DFT results

InAs [Immm] by PBE+SOC => calculated band gap 0.0 eV [lab value: InAs (cubic, F-43m): band gap 0.36 eV (300 K)]
Hf1 O8 Ti2 Zr1 [C222], under uniaxial strain of +3% in the [010] direction by DFT (PBEsol) => calculated band gap 2.4 eV
KYS2 [R-3m], at 1 GPa by RPBE => calculated band gap 2.5 eV [lab value: KYS2 (R-3m): optical gap 4.01 eV (at room temperature, from photoluminescence excitation spectra, on an Eu-doped single crystal)]
Nb4 P5 Ta1 [P-6m2], +2% isotropic strain within the (0001) plane by HSE06 hybrid DFT => calculated band gap 0.0 eV
Al2 Ba1 Hf1 O6 [R32] by DFT (PBEsol) => calculated band gap 3.2 eV
Ba2 O6 Ti1 Zr1 [P4mm], -2% isotropic strain within the (110) plane by r²SCAN+rVV10 => calculated band gap 2.9 eV [lab value: unstrained Ba2 O6 Ti1 Zr1 (alloy, Pm-3m): band gap 3.3 eV (diffuse reflectance)]
Ge1 O4 Ti1 [F-43m], -1.5% isotropic strain within the (001) plane by DFT (PBE) => calculated band gap 4.3 eV
Au1 Cu2 Sn1 [F-43m] by DFT (PBEsol) => calculated band gap 0.0 eV
Li2 Nb1 O6 Ta1 [R3], under an applied pressure of 4 GPa by HSE06@PBE => calculated band gap 5.6 eV
Al1 Sb1, under an applied pressure of 4.5 GPa by DFT-LDA => calculated band gap 1.1 eV [lab value: Al1 Sb1 (zincblende, F-43m) at ambient pressure: band gap 1.6 eV (0 K)]
Hf3ZrO8 [P-42m], +1% biaxial strain in the (001) plane by PW91 => calculated band gap 4.2 eV
Ge1 O3 Sn1 [Pm-3m] by TASK => calculated band gap 2.6 eV
anti-Ruddlesden-Popper Ca4Sb2O [I4/mmm], -1% biaxial strain in the (001) plane by WC => calculated band gap 0.8 eV
As1 Bi2 O8 V1 [I-4], +1.6% isotropic strain within the (110) plane by r²SCAN0 => calculated band gap 4.6 eV
Al1 In3 P2 Sb2 [Amm2] by r²SCANh => calculated band gap 0.7 eV
ScAlO3 perovskite [Pnma], +1.2% isotropic strain within the (001) plane by SCAN => calculated band gap 5.2 eV
Mo2S3Se [P21/m], -1.2% biaxial strain in the (001) plane by HSE06@PBE => calculated band gap 1.3 eV [lab value: Mo2S3Se (alloy, P63/mmc): optical gap 1.79 eV (1 layer, photoluminescence)]
Ga3 In2 P1 Sb4 [R3m], -3% biaxial strain in (10-10), no Poisson relaxation by DFT (PBE) => calculated band gap 0.0 eV
C1 Hf2 N1 [R-3m], under uniaxial strain of +3% in the [0001] direction by DFT (PBEsol) => calculated band gap 0.0 eV
tungstenite (WS2) [P63/mmc], +1.5% isotropic strain within the (0001) plane by GW (G0W0@PBE) => calculated band gap 1.3 eV [lab value: unstrained WS2 (2H, P63/mmc): band gap 1.3 eV (bulk)]
C8 Nb1 Ta5 V2 [P2/m] by DFT-LDA => calculated band gap 0.0 eV
clinoenstatite-type MgGeO3 by DFT (PBEsol) => calculated band gap 2.4 eV [lab value: MgGeO3 (Pbca): optical gap 5.68 eV (polycrystal, 295 K, diffuse reflectance)]
AlPO4 [P63mc], +1.2% biaxial strain in the (0001) plane by HSE06@PBE => calculated band gap 7.0 eV [lab value: unstrained AlPO4 (phase not stated): optical gap 8.1 eV]
Mo1 O6 W1 [Pmm2], under uniaxial strain of +3% in the [100] direction by HSE06@PBE => calculated band gap 1.8 eV
B1 N1 [P-6m2] by GW (G0W0@PBE) => calculated band gap 5.8 eV [lab value: optical gap 6.04 eV (deep-UV cryogenic micro-photoluminescence of the exciton)]
rhombohedral FeF3 by RPBE (remark: not the ground state) => calculated band gap 0.7 eV
Gd1 Na1 O2 [I41/amd] by r²SCAN0 => calculated band gap 6.1 eV
Ge1 In2 S2 Te2 [R3m] by rVV10 => calculated band gap 0.0 eV
Mn1 P1 Se3 [C2/m], cell parameters taken from MnPS3 by DFT (PBE) => calculated band gap 0.0 eV [lab value: unstrained Mn1 P1 Se3 (R-3): band gap 2.5 eV]
O4 Si1 Zr1 [P4/nbm], shear strain of +4.5% between the [100] and [001] directions by HSE06@PBE => calculated band gap 5.5 eV [lab value: unstrained O4 Si1 Zr1 (body-centred tetragonal, I41/amd): band gap 6.5 eV (approximate experimental value)]
Ga1 P1 [P63mc], cell parameters taken from GaAs by HSE06@PBE => calculated band gap 1.7 eV [lab value: Ga1 P1 (P63mc): band gap 2.19 eV (nanostructure, film, 10 K, photoluminescence excitation)]
Br2 Cl1 Cs1 Sc1 [P4/mmm], +0.75% isotropic strain within the (110) plane by r2SCAN meta-GGA => calculated band gap 0.0 eV